Computed values

We ran DFT-r2SCAN on Lu3TiSn2N2 (P3m1) and found that its E_form is -1.23 eV per atom.
We ran PBE0 on Rb2InBiBr6 (R3) and found that its calculated minimum direct band gap is 2.925 eV.
We ran DFT-r2SCAN on Fe3CoPdMn (P3m1) (pressure: 5 GPa) and found that its DOS within ~0.2 eV of E_F is 0.601 states/eV per atom, its spin polarization near the Fermi level is -58.29 % and its maximum local spin moment is 3.620 Bohr magnetons.
We ran SevenNet-0 (machine-learned potential) on W2Co2Ni3 (Cmmm) and found that its E_form is 0.05 eV per atom.
We ran DFT-HSE06 on ordered MgSn0.5Si0.5As2 (I-4) (biaxial ε_∥ = +2%, (100) plane) and found that its calculated minimum direct band gap is 1.723 eV, its optical transition energy (median) is 4.669 eV, its elastic strain energy is 5.061 meV atom⁻¹ and its mean biaxial stress (tension positive) is 1.577 GPa.
When Ag3VTe4 (P-43m) is calculated with DFT-PBEsol, the single-crystal elastic constant C44 is 6.68 GPa, the ν_VRH is 0.324, the polycrystalline P-wave velocity is 2.356 km/s, the transverse acoustic velocity v_T in polycrystalline form is 1.204 km/s and the Θ_D (elastic) is 128.0 K.
We ran r2SCAN+rVV10+SOC on LuGaSn2 (P4/nmm) (remark: doubtful: it includes the strain energy of another functional's geometry) and found that its E_form is -0.37 eV per atom.
In experiments on BaCu2Se2 (Pnma), the volume is 21.78 Å³/atom (diffraction). We ran DFT-PBEsol on α-BaCu2Se2 and found that its atomic volume is 20.8 Å³ per atom.
We ran DFT-r2SCAN on marcasite RhN2 and found that its longest N bond length in the first coordination shell is 1.303 Å.
When Sr2CaMgCl8 (Cmmm) (biaxial ε_∥ = +1%, (100) plane) is calculated with TM, the elastic strain energy is 1.089 meV atom⁻¹ and the mean biaxial stress (tension positive) is 0.728 GPa.
We ran PBEsol+D3 on CdSnCl6 (P312) and found that its calculated minimum direct band gap is 1.247 eV.
We ran PET-OMat-S (machine-learned potential) on Ga4Sb3PS4 (Cm) (remark: doubtful: it relaxed to a cell whose proportions differ from the given one's by over 8%) and found that its E_form is -0.35 eV per atom.
Measurements on Gd2O2S (P-3m1) find an optical gap of 4.6 eV (roughly, at an unstated temperature). We ran DFT-PBEsol on hexagonal Gd2O2S (P-3m1) and found that its calculated band-gap energy is 2.01 eV.
We ran r2SCAN+rVV10 on CoI3 (C2/m) (-0.8% uniaxial strain along [010]) and found that its longest I bond length in the first coordination shell is 2.593 Å and its avg. transverse strain ε_T is 0.123 %.
When LaPt2Zn2 (I4/mmm) is calculated with DFT-HSE06, the frequency of the lowest Γ-point optical mode (negative values denote imaginary frequencies) is 72.83 cm^-1.
We ran DFT-PBEsol on CeIrAl4Ge2 (P4/mmm) and found that its E_form is -0.61 eV per atom.